When FeCoNi2B2 (Fmm2) is calculated with SevenNet-0 (machine-learned potential), the heat of formation is -0.30 eV atom⁻¹.
In the lab, InAs (wurtzite, P63mc) shows a band gap of 0.44 eV (nanostructure, 300 K, polarized photocurrent spectroscopy). When wurtzite indium arsenide is calculated with HSEsol, the computed VBM–CBM gap is 0.39 eV.